Within HSE06@PBE, the (100) orthorhombic HfSnO4 surface [No. 65] (10.1 Å film) is found to have an electron affinity of 5.64 eV.
the (11-20) trigonal SnSi2 surface [No. 156] (8.3 Å film, hydrogen-capped) was studied in PW91, where its electron affinity equals 3.51 eV.
the (100) monoclinic Mg3Zn2HgO6 surface [No. 5] (9.8 Å film) was studied in r²SCAN+SOC, where its electron affinity equals 4.41 eV.
the (100) PbFCl-type praseodymium oxide chloride surface (4.0 Å film) was studied in PBE, where its electron affinity equals 4.32 eV.
Within r2SCAN, the (010) orthorhombic In2GaAsSb2 surface [No. 44] (13.3 Å film) is found to have an electron affinity of 4.39 eV.
Within PBE, a two-dimensional crystal of Mo2SeS2Te (remark: doubtful) is found to have an electron affinity of 3.77 eV.
Within HSE06+D3(BJ), a two-dimensional crystal of rhombohedral InSe (indium(II) selenide) [No. 160] (3 layers) is found to have an electron affinity of 4.36 eV. Measurements on InSe (layered, R3m) find an electron affinity of 4.45 eV (few layers).
The (100) surface of HfO2 [P42/nmc] (14.1 Å film) was studied in LDA, where its electron affinity equals 2.25 eV. Experimentally, HfO2 (phase not stated) has an electron affinity of 2.7 eV.
Within r2SCAN, the (010) surface of LiCaN [Pnma] (3.6 Å film) is found to have an electron affinity of 2.01 eV.
The (11-20) surface of CaAgAs [P63/mmc] (4.4 Å film) was studied in PBEsol, where its electron affinity equals 3.59 eV.
the (11-20) hexagonal KHgAs surface [No. 194] (4.5 Å film) was studied in PBE+D3, where its electron affinity equals 1.75 eV.
the (010) monoclinic Sc2GeHfO7 surface [No. 8] (8.8 Å film) was studied in PBEsol, where its electron affinity equals 2.86 eV.
The (110) face of orthorhombic Ta2O5 (tantalum(V) oxide) [No. 65] (14.9 Å film) was studied in PBE, where its electron affinity equals 4.15 eV. Experiment gives Ta2O5 (phase not stated) an electron affinity of 3.3 eV.
The (11-20) face of trigonal AgGaO2 (silver gallate) [No. 156] (4.8 Å film) was studied in PBE (remark: doubtful: the cells may differ in a second way, such as a distortion that only some of them made, so their differences needn't come from the stated change), where its electron affinity equals 5.09 eV.
Within PBE, the (010) orthorhombic Si2P2O surface [No. 36] (12.7 Å film) is found to have an electron affinity of 4.19 eV.
the (11-20) rhombohedral Pb2TeS surface [No. 166] (8.9 Å film) was studied in r2SCAN, where its electron affinity equals 3.46 eV.